According to r²SCAN+D3(BJ), a two-dimensional structure of delta-gallium(II) selenide in P6₃mc, no. 186 (1L) has a calculated minimum vertical band gap of 2.602 eV. Experiment gives GaSe (P63mc) a band gap of 2.3 eV (film, 3 layers, 77 K, scanning tunnelling spectroscopy).

At the HSE06@PBE level, the BCT-zinc(II) oxide(100) surface (11.2 Å slab) shows a calculated minimum vertical band gap of 2.652 eV. Experimentally, bulk ZnO (P63mc) has a band gap of 3.3 eV (298 K).

At the r²SCAN+rVV10 level, a (001)-cut slab of BaLa₂HfO₆ (barium lanthanum hafnium oxide) (about 9 Å thick, orientation given in the ordered crystal's axes, with scandium in place of the outermost lanthanum) shows a calculated minimum vertical band gap of 4.147 eV.

According to HSE06, ZrSnS₂Se₂ in Pm, no. 6 has a calculated minimum vertical band gap of 1.243 eV.

At the r2SCAN level, the HT-clinoenstatite magnesium metasilicate(001) surface (9.8 Å slab) shows a calculated minimum vertical band gap of 3.925 eV. In the lab, bulk MgSiO3 (enstatite, Pbca) shows a band gap of 8.8 eV (300 K, normal-incidence specular reflectance).

According to PBEsol, Ge₂Si in C2/c, no. 15 has a calculated minimum vertical band gap of 0.528 eV.

At the HSE06 level, InGaSeTe in P3m1, no. 156 shows a calculated minimum vertical band gap of 0.839 eV.

At the PBEsol level, HfSiC₂ in R3m, no. 160 shows a calculated minimum vertical band gap of 1.241 eV.

According to HSE06@PBE, the (100) facet of In₂Ga₃As₅ (indium gallium arsenide) in C2, no. 5 (18.5 Å slab) has a calculated minimum vertical band gap of 1.433 eV. Measurements on Ga0.6In0.4As (alloy, F-43m) find a band gap of 0.9 eV (polycrystal, direct, n-type, extrapolated to 0 K, optical absorption).

At the HSE06 level, a two-dimensional structure of CdCl2-type cadmium(II) bromide (layer count 3) shows a calculated minimum vertical band gap of 4.184 eV. Experiment gives bulk CdBr2 (R-3m) a band gap of 4.5 eV.

At the HSEsol level, Sc2AlN3 in P-3m1 shows a calculated minimum vertical band gap of 3.001 eV.

At the PBE level, the In₂GaNAs₂(100) surface in Imm2, no. 44 (7.8 Å slab) shows a calculated minimum vertical band gap of 0.724 eV.